SevenNet-l3i5 (machine-learned potential) gives osbornite (titanium mononitride) (+3.6% biaxial strain in the (001) plane, other dimensions held) (remark: without LO-TO splitting) a highest-frequency Γ mode without LO–TO splitting of 462 cm-1.
SevenNet-0 (machine-learned potential) predicts that rhombohedral SnCuNi<sub>2</sub> [R3m, no. 160] (remark: without LO-TO splitting) has a highest-frequency Γ mode without LO–TO splitting of 192 cm-1.
As measured, MoSSe (P3m1) has a highest zone-centre phonon of 442 cm⁻¹ (film, 1 layer, 10 K, Raman). MACE-MPA-0+D3(BJ) (machine-learned potential) gives trigonal MoSSe [P-3m1, no. 164] (remark: without LO-TO splitting) a highest-frequency Γ mode without LO–TO splitting of 425 cm-1.
PBEsol gives an isolated sheet of WSSe (-1.5% biaxial strain in its plane) (remark: without LO-TO splitting) a highest-frequency Γ mode without LO–TO splitting of 424 cm-1.
In the lab, Si0.5Ge0.5 (diamond-type random alloy, Fd-3m) shows a highest zone-centre phonon of 490 cm⁻¹ (film, 300 K, Raman scattering). GFN1-xTB (tight binding) predicts that trigonal ordered Si<sub>0.5</sub>Ge<sub>0.5</sub> [P3m1, no. 156] (+2% biaxial strain in the (10-10) plane) (remark: without LO-TO splitting) has a highest-frequency Γ mode without LO–TO splitting of 419 cm-1.
MACE-MPA-0 (machine-learned potential) gives tetragonal Co<sub>6</sub>MoTa [P4/mmm, no. 123] (remark: without LO-TO splitting) a highest-frequency Γ mode without LO–TO splitting of 240 cm-1.
r2SCAN predicts that cubic CaLiF<sub>3</sub> [Pm-3m, no. 221] (remark: without LO-TO splitting) has a highest-frequency Γ mode without LO–TO splitting of 591 cm-1.
PBE gives trigonal Pb<sub>6</sub>Se<sub>5</sub>Te [P3m1, no. 156] (remark: without LO-TO splitting) a highest-frequency Γ mode without LO–TO splitting of 142 cm-1.
MACE-MPA-0 (machine-learned potential) predicts that an isolated sheet of ordered ZrSe<sub>1.5</sub>S<sub>1.5</sub> (remark: without LO-TO splitting) has a highest-frequency Γ mode without LO–TO splitting of 487 cm-1.
As measured, In0.5Ga0.5P (alloy, F-43m) has a highest zone-centre phonon of 372 cm⁻¹ (infrared transmission). LDA predicts that CuAu-ordered In<sub>0.5</sub>Ga<sub>0.5</sub>P (remark: without LO-TO splitting) has a highest-frequency Γ mode without LO–TO splitting of 344 cm-1.
In the lab, unstrained ZnS (F-43m) shows a highest zone-centre phonon of 277 cm⁻¹ (Raman scattering at room temperature). PBE gives 4H-zinc(II) sulfide (+1.6% biaxial strain in the (0001) plane, other dimensions held) (remark: without LO-TO splitting) a highest-frequency Γ mode without LO–TO splitting of 314 cm-1.
MACE-MPA-0 (machine-learned potential) predicts that rhombohedral ordered HgS<sub>0.2</sub>Te<sub>0.8</sub> [R3m, no. 160] (remark: without LO-TO splitting) has a highest-frequency Γ mode without LO–TO splitting of 223 cm-1.